Computed values

Q: What does DFT (r2SCAN) give for SiGe (P6_3/mmc, #194)?
A: The N(E) within ~0.2 eV of E_F is 0.342 states/eV per atom, the mean Fermi velocity ⟨v_F⟩ is 11.62 10⁵ m/s, the Hill shear modulus is 33.31 GPa, the VRH Young's modulus is 87.85 GPa, the energy difference ΔE with respect to the P3m1 phase is 438.6 meV per atom and the VRH Poisson's ratio is 0.319.

Task: estimate the DFT (r2SCAN) result for W3SiC4 (P-43m, #215) (using the Sn3SiC4 cell parameters).
Answer: N(E) within ~0.2 eV of E_F 0.541 states/eV per atom

Q: What does DFT-PBEsol give for alpha-MnAs (P63/mmc)?
A: The N(E) within ~0.2 eV of E_F is 0.676 states/eV per atom, the mean Fermi velocity ⟨v_F⟩ is 3.490 10⁵ m/s, the spin polarisation of the electronic states near the Fermi level is -18.60 % and the largest atomic spin magnetic moment is 2.909 Bohr magnetons.
In experiments on MnAs (P63/mmc), the ordered moment is 3.4 μB (NiAs type, for Mn).

Q: What does DFT-PBEsol give for CSi3 (P3m1, #156) (+0.5% axial strain in the [0001] direction)?
A: The N(E) within ~0.2 eV of E_F is 0.254 states/eV per atom, the mean Fermi velocity ⟨v_F⟩ is 5.777 10⁵ m/s, the strain energy E_s is 0.384 meV per atom and the σ (uniaxial, tension positive) is 1.114 GPa.

Task: estimate the DFT-PBE result for Ta3W2C3Si2 (R3m, #160).
Answer: N(E) within ~0.2 eV of E_F 0.627 states/eV per atom

Task: estimate the DFT-PBE result for ZrTaSi4 (F222, #22).
Answer: N(E) within ~0.2 eV of E_F 0.213 states/eV per atom

Task: estimate the DFT (r2SCAN) result for Hg5SeTe4 (I4/mmm, #139).
Answer: N(E) within ~0.2 eV of E_F 0.551 states/eV per atom

Task: estimate the DFT-PBE result for PdCd3 (Pm-3m).
Answer: N(E) within ~0.2 eV of E_F 0.319 states/eV per atom, mean Fermi velocity ⟨v_F⟩ 11.70 10⁵ m/s, Hill shear modulus 23.59 GPa, VRH Young's modulus 64.66 GPa, elastic stiffness constant C11 98.70 GPa and elastic stiffness constant C12 75.50 GPa

Task: estimate the DFT (LDA) result for ThPt2Si2 (I4/mmm) (-3.6% biaxial strain in the (100) plane, other dimensions held).
Answer: N(E) within ~0.2 eV of E_F 0.455 states/eV per atom

Q: What does DFT (r2SCAN) give for rock salt ZrN?
A: The N(E) within ~0.2 eV of E_F is 0.322 states/eV per atom, the mean Fermi velocity ⟨v_F⟩ is 10.51 10⁵ m/s, the Hill shear modulus is 156.6 GPa, the VRH Young's modulus is 392.4 GPa, the elastic stiffness constant C11 is 558.4 GPa and the elastic stiffness constant C12 is 117.5 GPa.
Experiment gives it a shear modulus of 159 GPa (NaCl type), a Young's modulus of 510 GPa (fcc), a C11 of 471 GPa (295 K, neutron scattering) and a C12 of 88 GPa (rock salt).

Task: estimate the r²SCAN+rVV10 result for Ag2CoAl (Fm-3m, #225).
Answer: N(E) within ~0.2 eV of E_F 1.308 states/eV per atom, mean Fermi velocity ⟨v_F⟩ 2.377 10⁵ m/s, spin polarisation of the electronic states near the Fermi level -78.39 % and largest atomic spin magnetic moment 1.740 Bohr magnetons

Q: What does DFT-PBEsol give for CaYAl8 (Cmmm)?
A: The N(E) within ~0.2 eV of E_F is 0.532 states/eV per atom.

Task: estimate the DFT-PBEsol result for CaRu2SnO6 (R32).
Answer: N(E) within ~0.2 eV of E_F 0.742 states/eV per atom, spin polarisation of the electronic states near the Fermi level -19.36 % and largest atomic spin magnetic moment 0.619 Bohr magnetons

Task: estimate the DFT (LDA) result for Co3Sn2S2 (R-3m) (-1% biaxial strain in the (11-20) plane).
Answer: N(E) within ~0.2 eV of E_F 0.619 states/eV per atom, spin polarisation of the electronic states near the Fermi level 12.99 %, largest atomic spin magnetic moment 0.232 Bohr magnetons, strain energy E_s 2.237 meV per atom and average of the two in-plane principal stresses (tension taken as positive) -2.456 GPa
Experiment gives unstrained Co3Sn2S2 (rhombohedral shandite-type kagome, R-3m) an ordered moment of 0.269 μB (for Co, 2 K, neutron powder diffraction).

Task: estimate the DFT-PBE result for MnPtNi6 (P4/mmm).
Answer: N(E) within ~0.2 eV of E_F 1.461 states/eV per atom, spin polarisation of the electronic states near the Fermi level -49.66 % and largest atomic spin magnetic moment 3.332 Bohr magnetons

Task: estimate the AM05 result for Ta2Nb2CN3 (P-6m2, #187) (remark: doubtful).
Answer: N(E) within ~0.2 eV of E_F 0.381 states/eV per atom